First-principles data

Compound; Space group; Case; measured; Theory; Remark; Result
aluminum nitride; R3m; +1.6% axial strain along [0001] at fixed cross-section; AlN (F-43m): smallest direct gap 5.93 eV (film, spectroscopic ellipsometry); DSH; -; computed minimum direct band gap 6.394 eV
MgZnO2; Pmmn; +1.5% biaxial strain in the (100) plane; MgZnO2 (alloy, P63mc): band gap 4.5 eV (film); rMGGAC; -; computed minimum direct band gap 3.618 eV
cubic indium nitride; -; -; band gap 0.61 eV (zincblende, direct); mBJ; -; computed minimum direct band gap 0.612 eV
wolframite-type scandium tantalate; -; -3% axial strain along [010] at fixed cross-section; -; HSE12s+SOC; -; "computed minimum direct band gap 6.279 eV; strain energy per atom 9.451 meV atom⁻¹; uniaxial stress σ (positive in tension) -8.849 GPa"
Ba3SrNb2O9; P-3m1; -1.2% isotropic strain within the (0001) plane; -; M08-SO; -; computed minimum direct band gap 7.525 eV
LiGaSSe; Cm; -; -; PBE0-1/3; -; computed minimum direct band gap 2.935 eV
Zn2TiSnO6; R3; -; -; r2SCAN meta-GGA; -; computed minimum direct band gap 3.342 eV
Ba4Ta2O9; P6_3/m; -; -; HSE06 hybrid DFT; -; computed minimum direct band gap 5.615 eV
lanthanum scandate; R-3; with the lattice vectors of LaLuO3; unstrained LaScO3 (Pnma): band gap 6.0 eV (onset of optical conductivity); B3PW91; -; computed minimum direct band gap 5.922 eV
ScGaAlN3; I4mm; at 5 GPa; -; r2SCAN meta-GGA; -; computed minimum direct band gap 1.213 eV
Ca3Se2Te; P-3m1; at 1 gigapascals; -; HSE06 hybrid DFT; -; computed minimum direct band gap 3.213 eV
chlorofluoromethane; P2_1; at 4 gigapascals; -; DD-PBE0; -; computed minimum direct band gap 10.33 eV
BaCaZnSn; F-43m; -; -; SCAN+rVV10; doubtful: the gap is so narrow that the bands may be crossed or inverted; computed minimum direct band gap 0.377 eV
SnSSe; I4_1md; under uniaxial strain of +1.5% in the [110] direction; -; MGGAC; -; computed minimum direct band gap 1.577 eV
YScIn2N4; P4mm; -; -; HSE06 hybrid DFT; -; computed minimum direct band gap 1.709 eV
InSbO3; R3m; at 1.5 GPa; -; GGA-PBEsol; -; computed minimum direct band gap 3.603 eV
RbAg2F3; Immm; -; -; optB86b-vdW; -; computed minimum direct band gap 1.276 eV
silver aluminum selenide; R-3m; -; AgAlSe2 (I-42d): band gap 2.55 eV; r2SCAN meta-GGA; -; computed minimum direct band gap 0.822 eV
Ag2Ga2SeSTe2; C2; (001) biaxial strain, ε_∥ = +1%, ε_⊥ = 0; -; r2SCAN meta-GGA; -; computed minimum direct band gap 0.910 eV
GaAlB2N4; R3m; at 5 gigapascals; -; HSE06 hybrid DFT; -; computed minimum direct band gap 5.136 eV
BiAlSb2S6; R3m; -; -; HSE06+D3(BJ); -; "computed minimum direct band gap 1.013 eV; hole effective mass m_h* harmonically averaged over directions 0.509 mₑ"
CaGaAlS4; P4/nbm; -; -; HLE16; -; computed minimum direct band gap 3.141 eV
B2NP; I-42d; -; -; AM05; -; computed minimum direct band gap 2.229 eV
marcasite-type osmium diphosphide; -; -; -; r2SCAN meta-GGA; -; computed minimum direct band gap 1.186 eV